DFT results

tetragonal RbAcMo2O8 [I-4m2]
functional: r²SCAN
atomic volume: 18.4 Å³ per atom

monoclinic Tl2MgO2Cl4 [C2/m]
functional: r2SCAN+rVV10
atomic volume: 20.5 Å³ per atom

orthorhombic Mg2NbIr3Sb3 [Imm2]
functional: r²SCAN
atomic volume: 20.1 Å³ per atom

cubic MgPt [Fm-3m]
functional: r2SCAN+rVV10
atomic volume: 18.0 Å³ per atom

rhombohedral Sr2BiI [R-3m]
functional: r2SCAN+rVV10
atomic volume: 40.3 Å³ per atom

tetragonal CsPd4Al2Te2 [I4/mmm]
functional: r2SCAN+rVV10
atomic volume: 22.3 Å³ per atom

tetragonal ThCu4Al8 [I4/mmm]
functional: r²SCAN
atomic volume: 15.4 Å³ per atom

rhombohedral LaWN3 [R3c]
functional: r²SCAN
atomic volume: 13.0 Å³ per atom

olivine-type LiMgPO4
functional: r²SCAN
atomic volume: 10.0 Å³ per atom
expt.: volume = 10.05 Å³/atom (diffraction)

Tb2CrN2S2 [I4/mmm]
functional: r²SCAN
atomic volume: 15.2 Å³ per atom

trigonal HfBrCl [P-3m1]
functional: HSE06+D3
atomic volume: 21.5 Å³ per atom

cubic DyGa3 [Pm-3m]
functional: r²SCAN
atomic volume: 18.9 Å³ per atom
expt.: volume = 19.48 Å³/atom (diffraction)

cubic BP
functional: r²SCAN
atomic volume: 11.7 Å³ per atom
expt.: volume = 11.68 Å³/atom (diffraction)

hexagonal LaRu2Al3 [P6/mmm]
functional: r²SCAN
atomic volume: 18.0 Å³ per atom

Y2TiSnO7 [Imma]
functional: r²SCAN
atomic volume: 12.2 Å³ per atom

tetragonal BaPtCd [P4/nmm]
functional: r2SCAN+rVV10
atomic volume: 26.7 Å³ per atom